{"compound": "B5PN2Sb2", "space_group": "Imm2", "method": "DFT (r2SCAN)", "density of states within about 0.2 eV of the Fermi energy [states/eV per atom]": 0.068}
{"compound": "delafossite silver aluminate", "space_group": "R-3m", "observed": "optical gap = 3.6 eV (powder, diffuse reflectance)", "method": "DFT-PBEsol", "theoretical energy gap [eV]": 1.52}
{"compound": "CH3Br", "space_group": "P21/c", "method": "r²SCAN+D3(BJ)", "volume per atom [Å³ per atom]": 13.3}
{"compound": "W2Si3C5", "space_group": "Imm2", "method": "MACE-MPA-0 (machine-learned potential)", "remark": "without LO-TO splitting", "highest phonon wavenumber at q = 0 (without LO–TO splitting) [1/cm]": 663}
{"compound": "Sr4CaO5 (strontium calcium oxide)", "space_group": "I4/m", "method": "rigid-ion Morse (force field)", "volume per atom [Å³ per atom]": 16.3}
{"compound": "BiAsSe", "space_group": "Pnma", "method": "PET-OMAD-S (machine-learned potential)", "formation energy [eV/atom]": -0.15}
{"compound": "Cu6MgGe", "space_group": "Cmmm", "system": "P4/mmm order", "method": "DFT-PBEsol", "volume per atom [Å³ per atom]": 12.5}
{"compound": "Hf3PtSe8 (hafnium platinum selenide)", "space_group": "P1", "method": "HSE06+D3", "cell length a [angstrom]": 7.343, "b-axis lattice constant [angstrom]": 7.357, "lattice constant c [angstrom]": 11.55, "D_calc [g/cc]": 7.645, "mean NN distance [angstrom]": 2.579, "d_min(Se–first shell) [angstrom]": 2.515}
{"compound": "InAlTeO2", "space_group": "Cm", "method": "rVV10", "density of states within about 0.2 eV of the Fermi energy [states/eV per atom]": 0.119}
{"compound": "Ag4TeSeS6", "space_group": "P1", "method": "DFT-PBEsol", "volume per atom [Å³ per atom]": 21.6}
{"compound": "Ag2CdSiS4", "space_group": "I-42m", "method": "DFT-PBEsol", "formation energy [eV/atom]": -0.46}
{"compound": "Ca2LuRuO6 (calcium lutetium ruthenium oxide)", "space_group": "C2/m", "method": "hybrid DFT (HSE06)", "theoretical energy gap [eV]": 2.12}
{"compound": "InGaTe2 (indium gallium telluride)", "space_group": "I222", "system": "at p = 0.5 GPa", "method": "DFT (r2SCAN)", "volume per atom [Å³ per atom]": 30.4}
{"compound": "MgB2GeO6", "space_group": "R-3", "method": "DFT (LDA)", "conduction-band effective mass [m0]": 1.03}
{"compound": "Cd4Zn4Se7Te", "space_group": "Pmm2", "system": "sheared by +4.5% between the [001] and [100] axes", "method": "PET-OMat-S (machine-learned potential)", "E(ε) − E(0) [meV atom⁻¹]": 4.557, "shearing stress (τ) [GPa]": 1.190}
{"compound": "Ga5Te6 (gallium telluride)", "space_group": "C2/m", "method": "DFT-PBEsol", "density of states within about 0.4 eV of the Fermi energy [states/eV per atom]": 0.324, "Hill shear modulus [GPa]": 26.85, "E_Hill [GPa]": 68.25, "Poisson's ratio from the Hill-averaged bulk and shear moduli": 0.271, "longitudinal sound velocity vl (polycrystalline) [km/s]": 3.592, "transverse elastic wave velocity in the polycrystal [km/s]": 2.013}
{"compound": "RbInI4O12", "space_group": "C2", "system": "-0.5% (001) biaxial strain", "method": "DFT-PBEsol", "E(ε) − E(0) [meV atom⁻¹]": 0.287, "avg. in-plane stress (+ = tension) [GPa]": -0.265}
{"compound": "Sc2C2N4O", "space_group": "C2/c", "method": "hybrid DFT (HSE06)", "theoretical minimum direct energy gap [eV]": 4.302}
{"compound": "Sc4SiTe3", "space_group": "Pm-3m", "method": "GAM", "density of states within about 0.2 eV of the Fermi energy [states/eV per atom]": 0.481, "Hill shear modulus [GPa]": 31.74, "E_Hill [GPa]": 80.92, "C11 [GPa]": 141.5, "C12 [GPa]": 18.98, "C44 [GPa]": 19.77}
{"compound": "intermetallic YRu2NiGa4", "space_group": "R-3m", "method": "DFT (LDA)", "remark": "doubtful: it includes the strain energy of another functional's geometry", "formation energy [eV/atom]": -0.42}
{"compound": "Sn6SSeTe4", "space_group": "Cm", "system": "keeping the Pb6SSeTe4 lattice", "method": "hybrid DFT (HSE06)", "mean NN distance [angstrom]": 2.957, "average distance from the Sn site to its 6 nearest neighbors [angstrom]": 3.210}
{"compound": "Ga4Te2SeS", "space_group": "R3m", "method": "r²SCAN+D3(BJ)", "C13 [GPa]": 10.40, "C33 [GPa]": 30.18, "C44 [GPa]": 9.73, "Poisson's ratio from the Hill-averaged bulk and shear moduli": 0.235}
{"compound": "InCuO (indium copper oxide)", "space_group": "Cmme", "method": "DFT-PBEsol", "cell length a [angstrom]": 5.946, "b-axis lattice constant [angstrom]": 8.509, "lattice constant c [angstrom]": 4.038, "D_calc [g/cc]": 6.319, "mean NN distance [angstrom]": 1.992}
{"compound": "Ca6Mg2N (calcium magnesium nitride)", "space_group": "Fm-3m", "method": "PET-OMat-S (machine-learned potential)", "Hill shear modulus [GPa]": 10.66, "E_Hill [GPa]": 28.17, "C11 [GPa]": 31.95, "C12 [GPa]": 23.33, "C44 [GPa]": 19.22, "Poisson's ratio from the Hill-averaged bulk and shear moduli": 0.321}